[r2SCAN] Zr3O3N2 (C2/c), (11-2) surface: surface energy γ = 1.08 J/m²
[r2SCAN] Mg3Zr9O2 (P321), (11-22) surface: surface energy γ = 1.49 J/m²
[HSE06] Mo4K3O12 (R-3, no. 148): enthalpy of formation = -2.04 eV/atom
[r2SCAN] SrLaPt6P2 (P4mm): rigidity modulus = 51 GPa, Young's modulus of elasticity = 136 GPa
[r²SCAN+rVV10] weberite-type TaLa3O7: m_e* = 1.87 m_0
[r²SCAN+rVV10] ordered KTa0.5Nb0.5O2 (Pmma, no. 51): theoretical density = 6.93 g/cm3, decomposition energy (negative if stable) = 93 meV/atom, atomisation energy per atom = 5.93 eV/atom
[r2SCAN] Ta10Ni2Rh3 (Pnnm), (021) surface, no spin: work function φ = 3.99 eV
[r²SCAN+rVV10] ordered Ba0.75Sr0.25Ag2SiS4 (010) surface (P222, no. 16): surface energy γ = 0.54 J/m²
[r2SCAN] Heusler SnTiCo2 (110) surface (remark: on (110), with the saddle 0.37 eV below the gas): kinetic barrier to dissociative adsorption of NH3 gas with the r2SCAN meta-GGA = 0.00 eV
[r2SCAN] PtSi2 (110) surface (Fm-3m, no. 225): work function φ = 4.76 eV
[r²SCAN+rVV10] Ga7Te10 (R32, no. 155): elongation ratio of the Wulff shape = 1.78, flatness of the Wulff polyhedron = 1, percentage area of the main crystallographic form in the equilibrium habit = 70 %, area-averaged γ of the equilibrium crystal shape (ECS) = 0.38 J/m², formation energy E_f of 5 nm NPs = -0.287 eV/atom, Wadell sphericity of the Wulff polyhedron = 0.88
[r2SCAN] Al2HgAg3 (10-10) surface (P-6m2, no. 187): surface energy γ = 0.68 J/m²
[r2SCAN] GaTc3Tb2 (P6_3/mmc, no. 194): B_0 = 150 GPa
[HSE06] TaO2Cl (Cmcm, no. 63): magnetization M = 0.00 μB/atom
[r²SCAN+rVV10] CuGaTeS (Cc), (110) surface: surface energy γ = 0.57 J/m²
[r²SCAN+rVV10] HfPd2Hg (P4/nmm): magnetization M = 0.00 μB/atom
[r2SCAN] CrB2 (I4_1/amd, no. 141): maximum on-site magnetic moment = 1.95 μB, magnetization = 0.98 T, absolute DOS spin polarization at E_F = 76 %, ferromagnetic stabilization energy relative to the lowest competing magnetic order = 5 meV per magnetic atom [expt.: CrB2 (P6/mmm): ordered moment 0.5 μB (for Cr, in a cycloidal order, by neutron scattering, on a very thin sample)]
[r2SCAN] spinel Mg2SiO4: calculated minimum direct band gap = 5.99 eV [expt.: Mg2SiO4 (forsterite, Pnma): band gap 8.4 eV (single crystal)]
[r²SCAN+rVV10] MgIn2Te4 (P-42c): B_0 = 28 GPa
[rev-vdW-DF2] CuLi2Cs3SeS2 (P2_1/m, no. 11): enthalpy of formation = -1.10 eV/atom
[r²SCAN+rVV10] ZrMg2Ba12As8Se4 (P2, no. 3): rigidity modulus = 20 GPa, Young's modulus of elasticity = 52 GPa
[r2SCAN] Cs2NiPt3Ge4 (P1), (010) surface, no spin: surface energy γ = 0.36 J/m²
[HSE06] InAlSiTe4 (I222): calculated band-gap energy = 1.59 eV
[r2SCAN] RbBa7Lu4Bi4O24 (P-43m), neutral O vacancy: total magnetic moment difference (cell with one vacancy minus perfect cell) = 0.00 μB
[RPA on RPBE's orbitals, for r²SCAN's lowest face] NiAs-type MoN: surface energy in the random phase approximation = 2.31 J/m²
[r²SCAN+rVV10] Sn3PbO8 (P-3m1, no. 164): rigidity modulus = 38 GPa, Young's modulus of elasticity = 97 GPa
[PBE0] calcium ferrite-type CaAl2O4 (Pnma): atomic volume = 9.4 A^3/atom [expt.: CaAl2O4 (P21/c): volume 12.76 Å³/atom (diffraction)]
[r²SCAN+rVV10] In2Cd13Se16 (I-42m, no. 121), Cu interstitial: change in cell volume induced by one extra copper atom = 18.0 Å^3, total magnetic moment of the cell with one extra Cu atom relative to the pristine cell = 0.00 μB
[r2SCAN] ZnGa3ON3 (P1): r2SCAN electronic dielectric constant = 5.18
[r²SCAN+rVV10] In2RhMg (Fm-3m, no. 225): magnetization M = 0.00 μB/atom
[r²SCAN+rVV10] AgAlAsO4F (C2/c, no. 15): rigidity modulus = 31 GPa, Young's modulus of elasticity = 85 GPa
[r²SCAN+rVV10] tetragonal Pt2Si: atomic volume = 15.3 A^3/atom [expt.: volume 15.49 Å³/atom (diffraction)]